Calculated properties

- Pb2Cd2ZnSe5 [Cm]: r2SCAN mean atomic volume 30.5 Å3/atom
- rocksalt YSb: WC mean atomic volume 28.7 Å3/atom; vs measured: volume 29.28 Å³/atom (diffraction)